Simulation summary

La2HfZrN2O4 [C2] | SevenNet-0 (machine-learned potential) | volume per atom 14.3 Å³ per atom
CsHI2 [I4/mcm] | hybrid DFT (HSE06) | volume per atom 44.0 Å³ per atom
SrHOBr [P63mc] | AM05 | volume per atom 20.1 Å³ per atom
SrHSI [P63mc] | PET-OMat-S (machine-learned potential) | volume per atom 30.8 Å³ per atom
strontium zincate [Cmcm] | MACE-MPA-0 (machine-learned potential) | volume per atom 14.3 Å³ per atom; vs experiment: SrZnO2 (Pnma): volume = 13.90 Å³/atom (diffraction)
RuNiSn4 [R-3m] | r2SCAN+rVV10 | volume per atom 20.3 Å³ per atom
SrB2PtO6 [R-3], (11-20) in-plane biaxial strain of +3% | DFT (r2SCAN) | volume per atom 11.9 Å³ per atom
B3 beryllium telluride, -1% [001] uniaxial strain | SCAN | volume per atom 22.3 Å³ per atom
YZnGa [P63mc] | DFT-PBEsol | volume per atom 19.4 Å³ per atom
BaPtSnGe2 [Fmm2] | DFT (r2SCAN) | volume per atom 23.5 Å³ per atom
Ba4SSe3 [Pmmm] | DFT-PBEsol | volume per atom 34.3 Å³ per atom
ZrSeTe [P3m1] | DFT (LDA) | volume per atom 25.8 Å³ per atom
Y4InZn [P4/mmm] | OFR2 | volume per atom 26.9 Å³ per atom
strontium acetylide [C2/m] | DFT-PBEsol | volume per atom 18.7 Å³ per atom; vs experiment: SrC2 (I4/mmm): volume = 19.09 Å³/atom (diffraction)
Sr2CaGeO [P4/mmm] | hybrid DFT (HSE06) | volume per atom 24.2 Å³ per atom
Cd2GeO4 [I-42m] | PBEsol+D3(BJ) | volume per atom 15.7 Å³ per atom; vs experiment: Cd2GeO4 (Pnma): volume = 13.54 Å³/atom (diffraction)
zinc monoselenide [R3m], (0001) in-plane biaxial strain of +1% | hybrid DFT (HSE06) | volume per atom 23.5 Å³ per atom; vs experiment: unstrained ZnSe (F-43m): volume = 22.55 Å³/atom (diffraction)
Hf2RuCu [P4/mmm] | DFT (r2SCAN) | volume per atom 16.8 Å³ per atom
InGa3AlN5 [R3m] | SevenNet-l3i5 (machine-learned potential) | volume per atom 12.3 Å³ per atom
Fr3TeS [P-6] | DFT-PBEsol | volume per atom 46.5 Å³ per atom
In3AlNP3 [Cm] | r2SCAN+D3(BJ)-ATM | volume per atom 21.0 Å³ per atom
LiScAuGa [F-43m] | DFT-PBEsol | volume per atom 15.9 Å³ per atom
LaCo2SnSi [I4mm] | hybrid DFT (HSE06) | volume per atom 17.9 Å³ per atom
half-Heusler lithium zinc phosphide, (111) in-plane biaxial strain of -3% | DFT (r2SCAN) | volume per atom 14.7 Å³ per atom; vs experiment: unstrained LiZnP (F-43m): volume = 16.08 Å³/atom (diffraction)
Sc2AuCuGe2 [P3m1] | DFT (r2SCAN) | volume per atom 17.5 Å³ per atom
GeSi8C [R3m], (10-10) in-plane biaxial strain of +1% | PET-OMat-S (machine-learned potential) | volume per atom 18.9 Å³ per atom
Cs2TaBiO6 [Fm-3m] | DFT-PBEsol | volume per atom 14.9 Å³ per atom
Ga2Al2AsSb3 [P3m1], (11-20) in-plane biaxial strain of -1% | DFT (r2SCAN) | volume per atom 27.3 Å³ per atom
ScSbO4 [Cmmm], (010) in-plane biaxial strain of -1% | MACE-MPA-0 (machine-learned potential) | volume per atom 12.1 Å³ per atom
Zn3Ge3P3Sb2As [Cm] | hybrid DFT (HSE06) | volume per atom 23.5 Å³ per atom
TiNiSi4 [P4/mmm], (100) in-plane biaxial strain of +1.6% | DFT-PBEsol | volume per atom 14.7 Å³ per atom
CuZn2AlTe4 [I-42m] | DFT-PBEsol | volume per atom 27.4 Å³ per atom